Computed values

* CuSe4Zr2 (space group Fd-3m), +1% biaxial (110) strain at constant perpendicular cell length: PBEsol average nearest-neighbour interatomic distance 2.466 angstrom, shortest bond length from Se to its first coordination sphere 2.371 angstrom, maximum distance from Se to its first-shell neighbors 2.371 angstrom
* 4H-CSi (space group P63mc), +4.5% biaxial (0001) strain at constant perpendicular cell length: LDA calculated energy band gap 1.90 eV; vs experiment: unstrained CSi (4H, P63mc): band gap 3.26 eV (300 K)
* AlO3Sc (space group R3), biaxially strained by -1% in the (0001) plane: PET-MAD-S 1.6+D3(BJ) (machine-learned potential) ΔE vs. the undeformed cell 2.936 meV/atom, average in-plane normal stress (+ tensile, − compressive) -4.795 GPa
* OZn (space group P4/mmm): vdW-DF-C09 (remark: doubtful: it relaxed to a cell whose proportions differ from the given one's by over 8%) cell volume per atom 12.5 A^3/atom; vs experiment: OZn (P63mc): volume 11.90 Å³/atom (293 K, diffraction)
* rock-salt InN (space group Fm-3m), +0.8% axial strain in the [001] direction: PBEsol (remark: without LO-TO splitting) highest phonon wavenumber at q = 0 (without LO–TO splitting) 278 1/cm; vs experiment: InN (F-43m): highest zone-centre phonon 457 cm⁻¹ (film, Raman scattering)
* zinc-blende BP (space group F-43m): PBE0 calculated smallest valence-to-conduction band gap at the same k-point 5.048 eV; vs experiment: BP (F-43m): smallest direct gap 4.25 eV (film, photo- and electroreflectance)
* LiPtIn2 (space group Fm-3m): LDA+SOC mean density of states in a window of roughly ±0.2 eV centred on E_F 0.247 states/eV per atom, ⟨v_F⟩ 10.15 10⁵ m/s
* Ba3O4Sr (space group Pm-3m): PBE orientationally averaged effective hole mass (harmonic average) 0.977 m_e
* BaCa3O4 (space group C2/m): revTPSS (remark: doubtful: it includes the strain energy of another functional's geometry) formation energy -2.79 eV/atom
* Cs2Ga2SO3 (space group R-3m): LDA formation energy -1.71 eV/atom
* cubic perovskite AlLaO3, under uniaxial strain of +3% in the [110] direction, other dimensions fixed: PBE0@PBE calculated smallest valence-to-conduction band gap at the same k-point 5.758 eV; vs experiment: unstrained AlLaO3 (perovskite, R-3c): band gap 5.6 eV
* Na2O3Si (space group Cmc21): PBEsol+D3 cell volume per atom 12.7 A^3/atom; vs experiment: volume 12.58 Å³/atom (diffraction)
* Mg5Zn2O7 (space group R-3m), -0.75% uniaxial strain along [11-20]: optB88-vdW calculated energy band gap 3.42 eV
* Br6CsRbSn2 (space group P4/mmm), +3% biaxial (100) strain at constant perpendicular cell length: r²SCAN calculated smallest valence-to-conduction band gap at the same k-point 0.920 eV
* HfO4Zr (space group Cmmm), P = 4 GPa: PBE calculated energy band gap 3.79 eV
* BaO6PbTi2 (space group I4mm): PBEsol (remark: without LO-TO splitting) highest phonon wavenumber at q = 0 (without LO–TO splitting) 786 1/cm
* CuAl (space group P4/mmm): SevenNet-0 (machine-learned potential) (remark: doubtful: it relaxed to a cell whose proportions differ from the given one's by over 8%) cell volume per atom 13.4 A^3/atom; vs experiment: CuAl (C2/m): volume 14.03 Å³/atom (diffraction)
* Cl4GaLi (space group C2/m), +1.5% axial strain in the [010] direction: HSE06@PBE calculated energy band gap 4.53 eV
* AlGaPt8Y2 (space group Cmmm): PET-OMat-S (machine-learned potential) B_0 161 GPa
* HfSi2N4 (space group Cc): PET-OMAD-S (machine-learned potential) formation energy -1.27 eV/atom
* Ga2InSb3 (space group P3m1): PBEsol cell volume per atom 30.6 A^3/atom
* GeSb2SeTe3, atomically thin sheet, +1.2% in-plane biaxial strain: HSE06 (remark: doubtful: the step to a band edge, which was taken from another method's bands, may not hold here) calculated energy band gap 0.35 eV
* LiMoOS (space group R3m): MACE-MPA-0 (machine-learned potential) cell volume per atom 15.0 A^3/atom
* Ba2NbO6Ti (space group P4/mmm): PBE cell volume per atom 13.8 A^3/atom